Formula & Symmetry & Case & experiment & Method & Cell volume per atom [A^3/atom] \\
\hline
CH$_6$N$_4$O$_4$ & P2$_1$/c, no. 14 & at p = 2 GPa & CH6N4O4 (P21/c) at ambient pressure: volume 9.09 Å³/atom (296 K, diffraction) & r2SCAN+D4 & 8 \\
Ag3 Bi2 Na3 & R$\bar{3}$m, no. 166 & - & - & PBEsol & 26 \\